First-principles data

| formula | space group | theory | remark | result | measured |
|---|---|---|---|---|---|
| zinc-blende calcium telluride | - | PBEsol+SOC | - | calculated band gap 2.75 eV | CaTe (Fm-3m): optical gap 4.1 eV |
| La4Sc | R-3m | DFT (PBEsol) | without LO-TO splitting | top zone-centre optical mode 150 cm-1 | - |